PBEsol+DMFT gives MnFeSn4 in I422 a maximum dynamically screened moment of a d shell in the paramagnetic state of 2.374 μ_B and a largest unscreened (instantaneous) d-shell local moment of 2.837 μ_B.

HISS+SOC predicts that the GaAuZr(110) surface in F-43m (d_slab = 4.4 Å) has a computed E_gap of 0.30 eV.

v2-sregTM predicts that Li at the Ag position in AgAu2Mg2 in P4/mbm (1 out of 8) has a density of states within about 0.4 eV of the Fermi energy of 0.308 states/eV per atom.

DSH gives In4GaAlN6 in R3 a computed widest band gap in the vicinity of the Fermi level of 1.653 eV and a computed highest occupied to lowest unoccupied eigenvalue gap of 1.653 eV.

HSE06 predicts that Zn4NbTa3 in I4mm has a ΔE_f of 0.17 eV/atom.

AM05 predicts that Pd4MnTiHf6 in I4mm (remark: not the ground state) has a net magnetic moment μ of 0.23 μ_B/atom.

CHGNet 0.3.0 (machine-learned potential) gives PdFeOTe in P4/nmm (remark: doubtful: it relaxed to a cell whose proportions differ from the given one's by over 8%; without LO-TO splitting) a maximum zone-center phonon frequency (no LO-TO splitting) of 460 cm^-1.

MACE-MPA-0 (machine-learned potential) gives Cr2Nb2V3 in C2/m a ΔE_f of 0.04 eV/atom.

HSE06 gives Pd at the Cu position (site 2 of 4) in GaCu8Y3 in Cm (1 out of 24) a density of states within about 0.4 eV of the Fermi energy of 0.424 states/eV per atom.

r2SCAN gives the AlYMg(10-10) surface in P63/mmc (d_slab = 13.1 Å) a mean nearest-neighbour (NN) spacing of 2.980 angstrom, a separation of the film's two opposite outermost atomic planes of 11.88 angstrom and a smallest interatomic separation of 2.922 angstrom.

LDA+U predicts that VNbO4 in Pmc21 (remark: doubtful: it includes the strain energy of another functional's geometry) has an energy of mixing ΔE_mix (reference states: VO2 and NbO2, both in space group Pnma) of -215.1 meV per atom.

PBEsol predicts that a neutral missing Ta atom (9-fold site) in Ta5B2P in Fmmm (32-atom simulation cell, with respect to the elemental phases) has an E_f of 4.48 eV.

r2SCAN gives a neutral Se vacancy (next to 1 Ag and 3 Mo) in Mo6AgSe8 in R-3 (30-atom cell) a density of states within about 0.4 eV of the Fermi energy of 0.587 states/eV per atom.

PBEsol predicts that MnFe2Si in Fm-3m has an atomic volume of 10.5 Å³/atom. Experimentally, it has a volume of 10.92 Å³/atom (diffraction).

HSE06 predicts that V2Nb2Zr3HfN8 in P1 has a ΔE_f of -1.46 eV/atom.

DD-r2SCANH gives Sb at the Zn position in InZn2AgS4 in I-42m (1 out of 10) a computed highest occupied to lowest unoccupied eigenvalue gap of 1.288 eV, a total magnetic moment per cell of 1 μ_B and a largest on-site spin moment of 0.333 μ_B.

HSE06 gives a neutral Se vacancy in Sc10As3Se3 in P-62m (32-atom cell) a density of states within about 0.4 eV of the Fermi energy of 0.608 states/eV per atom.

mTASK predicts that a neutral interstitial H atom in CdLiCsO2 in C2/m (calculated in a cell of 30 atoms) has a largest on-site spin moment of 0.082 μ_B.

vdW-DF-C09 gives a neutral missing Ag atom in AgNi4Zr in F-43m (24-atom simulation cell, with respect to the elemental phases) (remark: doubtful: it includes the strain energy of another functional's geometry) an E_f of 2.35 eV.

HSE06 predicts that a neutral missing Sn atom in Sn2CdMg3O8 in C2/m (28-atom simulation cell, with respect to the elemental phases) (remark: doubtful: it includes the strain energy of another functional's geometry) has an E_f of 10.97 eV.

PET-OMat-S (machine-learned potential) gives InZr4Hf in P2/m a VRH shear modulus G of 31.34 GPa, a Young's modulus E in the Hill approximation of 84.28 GPa, a Poisson's ratio (Hill) of 0.344, an isotropic aggregate V_P of 4.054 km s⁻¹, a shear sound speed (polycrystalline) of 1.975 km s⁻¹ and a θ_D from elastic constants of 233.4 K.

HLE16 predicts that Sb4SeTe5 in P2/m has a direction-averaged hole mass m_h (harmonic mean) of 0.163 m_0 and a 50th-percentile optical transition energy of 1.986 eV.

SG4 predicts that Sn3Ti5O in P63/mcm has a density of states within about 0.4 eV of the Fermi energy of 0.718 states/eV per atom.

r2SCAN+SOC predicts that neutral antisite Ge on the Sn sublattice (next to 2 C) in Sn2Si6C5Ge3 in Pm (calculated in a cell of 32 atoms) has a density of states within about 0.4 eV of the Fermi energy of 0.150 states/eV per atom.